[PBEsol] InAlO3 [R32, no. 155] (remark: without LO-TO splitting): maximum zone-center phonon frequency (no LO-TO splitting) = 668 cm-1
[LDA] PbHgTe2 [P3m1, no. 156] (remark: without LO-TO splitting): maximum zone-center phonon frequency (no LO-TO splitting) = 141 cm-1
[PET-OMAD-S (machine-learned potential)] Al3Sn [C2/m, no. 12] (remark: without LO-TO splitting): maximum zone-center phonon frequency (no LO-TO splitting) = 302 cm-1
[MACE-MPA-0 (machine-learned potential)] Cu6SeTe5 [Cm, no. 8] (remark: without LO-TO splitting): maximum zone-center phonon frequency (no LO-TO splitting) = 226 cm-1
[PBEsol] L12 Ni3Ga (remark: without LO-TO splitting): maximum zone-center phonon frequency (no LO-TO splitting) = 285 cm-1
[MACE-MPA-0 (machine-learned potential)] HgZnSSe [P3m1, no. 156] (remark: without LO-TO splitting): maximum zone-center phonon frequency (no LO-TO splitting) = 248 cm-1
[PBEsol] AuCd [P63/mmc] (remark: without LO-TO splitting): maximum zone-center phonon frequency (no LO-TO splitting) = 175 cm-1
[optB88-vdW] PdPtSe2S2, two-dimensional crystal, +2.25% uniaxial strain along a shortest lattice vector (remark: without LO-TO splitting): maximum zone-center phonon frequency (no LO-TO splitting) = 395 cm-1
[PBE] rock-salt lead monotelluride (remark: without LO-TO splitting): maximum zone-center phonon frequency (no LO-TO splitting) = 25 cm-1; vs experiment: highest zone-centre phonon 31.7 cm⁻¹ (a transverse optical mode, at 300 K)
[PET-OMat-S (machine-learned potential)] In2PAs [P-4m2, no. 115], -2% biaxial strain in the (100) plane (remark: without LO-TO splitting): maximum zone-center phonon frequency (no LO-TO splitting) = 294 cm-1
[r2SCAN] RuCoAl2 [P4/mmm, no. 123], +2.25% shear strain between [110] and [001] (remark: without LO-TO splitting): maximum zone-center phonon frequency (no LO-TO splitting) = 395 cm-1
[PBEsol] In3GaSe4 [Cmmm, no. 65] (remark: without LO-TO splitting): maximum zone-center phonon frequency (no LO-TO splitting) = 148 cm-1
[PBEsol] Al3As2Sb [Imm2, no. 44], +2.4% uniaxial strain along [100] (remark: without LO-TO splitting): maximum zone-center phonon frequency (no LO-TO splitting) = 348 cm-1
[PBEsol] cubic perovskite cesium cadmium trichloride (remark: without LO-TO splitting): maximum zone-center phonon frequency (no LO-TO splitting) = 234 cm-1
[PBE] TiSnSe [P3m1, no. 156] (remark: without LO-TO splitting): maximum zone-center phonon frequency (no LO-TO splitting) = 288 cm-1
[GFN1-xTB (tight binding)] Al2PAs [R3m, no. 160], -1.2% biaxial strain in the (0001) plane (remark: without LO-TO splitting): maximum zone-center phonon frequency (no LO-TO splitting) = 401 cm-1